Simulation summary

In experiments on CaO (Fm-3m), the volume is 13.94 Å³/atom (298 K, diffraction). We ran MS0 on lime (CaO) and found that its volume per atom is 14 Å³/atom.